{"compound": "WRuIr2O8", "space_group": "Cmmm", "system": "-3% (100) biaxial strain", "method": "PBE", "longest Ir bond length in the first coordination shell [Å]": 2.023, "εzz (z normal to the (100) plane) [%]": 1.717}
{"compound": "NiCu2", "space_group": "I4/mmm", "method": "PET-MAD-S 1.6 (machine-learned potential)", "remark": "without LO-TO splitting", "maximum zone-center phonon frequency (no LO-TO splitting) [cm^-1]": 252}
{"compound": "CdMn3Te4", "space_group": "P-3m1", "system": "uniaxial [11-20] strain of +3%, laterally clamped", "method": "SevenNet-0 (machine-learned potential)", "remark": "not the ground state", "energy relative to the unstrained structure [meV per atom]": 4.086, "applied uniaxial stress (σ > 0 for tension) [GPa]": 1.687}
{"compound": "Ba2ScTaO6", "space_group": "Pmm2", "system": "+3% uniaxial strain parallel to [100]", "method": "GW (G₀W₀@PBE)", "calculated band gap [eV]": 2.63, "lab value": "unstrained Ba2ScTaO6 (Fm-3m): band gap = 4.66 eV (powder, diffuse reflectance)"}
{"compound": "GaSbP6", "space_group": "R3m", "system": "+2% (0001) biaxial strain", "method": "PET-OMAD-S (machine-learned potential)", "volume per atom [Å^3/atom]": 19.1}
{"compound": "tantalum(IV) oxide", "system": "2D sheet", "method": "PBEsol", "work function Φ [eV]": 6.90}
{"compound": "Ti4Nb2C3N3", "space_group": "Pm", "system": "+1.6% (001) biaxial strain", "method": "r2SCAN", "longest C bond length in the first coordination shell [Å]": 2.204, "εzz (z normal to the (001) plane) [%]": -1.067}
{"compound": "t-tellurium", "system": "-2.25% (0001) biaxial strain", "method": "vdW-DF2", "remark": "doubtful: it relaxed to a cell whose proportions differ from the given one's by over 8%", "energy relative to the unstrained structure [meV per atom]": 3.543, "⟨σ∥⟩ (tension positive) [GPa]": -0.599}
{"compound": "NaLiY2S4", "space_group": "Cm", "method": "LDA", "effective mass of electrons [m₀]": 0.48}
{"compound": "zinc-blende InP", "space_group": "F-43m", "method": "PBEsol", "birefringence Δn (ne − no)": 0.000}
{"compound": "half-Heusler ZrCoBi", "system": "+0.75% uniaxial strain parallel to [110]", "method": "PBEsol", "energy relative to the unstrained structure [meV per atom]": 0.521, "applied uniaxial stress (σ > 0 for tension) [GPa]": 1.206}
{"compound": "zinc-blende gallium monophosphide", "method": "PBEsol", "effective mass of electrons [m₀]": 0.31, "lab value": "electron mass = 0.25 m_e (n-type, cyclotron mass, B along [100], pulsed-field cyclotron resonance)"}
{"compound": "GeSiO4", "space_group": "P2", "system": "on the lattice of SnSiO4", "method": "PBEsol", "static relative permittivity": 5.7}
{"compound": "Zn2SnTe3", "space_group": "P3m1", "method": "rev-vdW-DF2", "formation energy per atom [eV atom⁻¹]": -0.25}
{"compound": "NbSnS4", "space_group": "P-6m2", "method": "PBE+D3(BJ)", "density of states N(E) averaged over approximately EF ± 0.2 eV [states/eV per atom]": 0.552}
{"compound": "Sn2GeTe3", "space_group": "P-3m1", "method": "PET-OMat-S (machine-learned potential)", "volume per atom [Å^3/atom]": 30.8}
{"compound": "In2PSb", "space_group": "R3m", "method": "PBE", "remark": "doubtful", "density of states N(E) averaged over approximately EF ± 0.2 eV [states/eV per atom]": 0.047}
{"compound": "In3Al3AsSb5", "space_group": "Pm", "method": "PBE+D4", "remark": "doubtful: it includes the strain energy of another functional's geometry", "formation energy per atom [eV atom⁻¹]": -0.08}
{"compound": "InGaSeTe", "space_group": "R3m", "system": "-3% (0001) biaxial strain", "method": "PBE+D3(BJ)", "volume per atom [Å^3/atom]": 28.5}
{"compound": "ZrWSe5", "space_group": "I4mm", "system": "at 1.5 GPa", "method": "GFN1-xTB (tight binding)", "density of states N(E) averaged over approximately EF ± 0.2 eV [states/eV per atom]": 0.492}
{"compound": "Gd2Ir2O5S2", "space_group": "I4/mmm", "method": "PBE+U", "lattice parameter a [Å]": 4.028, "lattice parameter c [Å]": 22.00}
{"compound": "SrAu2O4", "space_group": "I41/a", "method": "PBEsol", "volume per atom [Å^3/atom]": 13.8, "lab value": "volume = 13.88 Å³/atom (diffraction)"}
{"compound": "WMoTe4", "space_group": "P-6m2", "system": "-2.25% (0001) biaxial strain", "method": "rev-vdW-DF2", "harmonic mean of the directional hole effective masses [m₀]": 0.580, "⟨σ∥⟩ (tension positive) [GPa]": -3.738}
{"compound": "InGaSSe", "space_group": "P-6m2", "method": "r2SCAN+rVV10", "volume per atom [Å^3/atom]": 25.4}
{"compound": "O3-NaScO2", "space_group": "R-3m", "system": "+3% (0001) biaxial strain", "method": "GW (G₀W₀@PBEsol)", "calculated direct band gap [eV]": 6.592}
{"compound": "hcp elemental ruthenium", "space_group": "P63/mmc", "method": "TPSS", "density of states N(E) averaged over approximately EF ± 0.2 eV [states/eV per atom]": 0.792, "average band velocity magnitude at EF [10⁵ m/s]": 6.840}
{"compound": "WSSe", "system": "sheet", "method": "PBEsol", "remark": "doubtful", "work function Φ [eV]": 4.91}
{"compound": "AuAg12In3", "space_group": "Pmmm", "method": "PET-OMAD-S (machine-learned potential)", "lowest optical phonon frequency at Γ (imaginary shown as negative) [cm^-1]": 34.37}
{"compound": "MnCoB", "space_group": "Pnma", "system": "fixed MnCoP cell", "method": "PBEsol", "net spin moment [μB per atom]": 1.14}
{"compound": "Sn2Ge3", "space_group": "Cm", "system": "+0.75% (001) biaxial strain", "method": "GFN1-xTB (tight binding)", "energy relative to the unstrained structure [meV per atom]": 0.946, "⟨σ∥⟩ (tension positive) [GPa]": 0.699}
{"compound": "BaPbO3", "space_group": "Imma", "system": "+2.4% biaxial strain in the (001) plane", "method": "PBE", "longest O bond length in the first coordination shell [Å]": 2.259, "εzz (z normal to the (001) plane) [%]": -1.665}
{"compound": "CaGe4S5", "space_group": "I4/mmm", "method": "vdW-DF-C09", "calculated band gap [eV]": 0.34}